Simulation summary

Hf2Nb2N3 in Imm2, no. 44
functional: DFT-PBEsol
remark: without LO-TO splitting
highest zone-center phonon: 610 cm-1

ordered Sr0.5Ca0.5AuGa in P-3m1, no. 164, uniaxial strain ε = -1.5% along [1-100]
functional: DFT-r2SCAN
remark: without LO-TO splitting
highest zone-center phonon: 210 cm-1

HfWSe2Te2 in P-6m2, no. 187, in the unit cell of VWSe2Te2
functional: rVV10
remark: without LO-TO splitting
highest zone-center phonon: 273 cm-1

CoPdNi4 in P3m1, +2.4% uniaxial strain along [11-20], other dimensions held
functional: DFT-PBEsol
remark: without LO-TO splitting
highest zone-center phonon: 289 cm-1

ordered Mg1.5Zn0.5SiO4 in P-3m1, no. 164
functional: DFT-PBEsol
remark: without LO-TO splitting
highest zone-center phonon: 960 cm-1

Ti4Al3 in P6/mmm, +1.5% shear strain between [1-100] and [0001]
functional: EAM (force field)
remark: doubtful: it relaxed to a cell whose proportions differ from the given one's by over 8%; without LO-TO splitting
highest zone-center phonon: 410 cm-1

CsRbTe in P4/nmm, no. 129, (001) biaxial strain, ε = +1.5%
functional: DFT-r2SCAN
remark: without LO-TO splitting
highest zone-center phonon: 79 cm-1

BaSrH3Cl in C2/m, no. 12
functional: PET-OMat-S (machine-learned potential)
remark: without LO-TO splitting
highest zone-center phonon: 1003 cm-1

Pb3SnSSe3 in Cm, no. 8
functional: PET-MAD-S 1.6 (machine-learned potential)
remark: without LO-TO splitting
highest zone-center phonon: 183 cm-1

delafossite LaCuO2 in R-3m, no. 166
functional: MACE-MPA-0 (machine-learned potential)
remark: without LO-TO splitting
highest zone-center phonon: 618 cm-1
experiment: highest zone-centre phonon = 652 cm⁻¹ (3-layer polytype, powder, Raman)

Pd2Cl5F3 in Cm, no. 8, (001) biaxial strain, ε = -2.4%
functional: DFT-PBEsol
remark: without LO-TO splitting
highest zone-center phonon: 611 cm-1

V6Mo3MnCr2 in Cmmm, no. 65, uniaxial strain ε = +1.2% along [010]
functional: DFT-r2SCAN
remark: without LO-TO splitting
highest zone-center phonon: 338 cm-1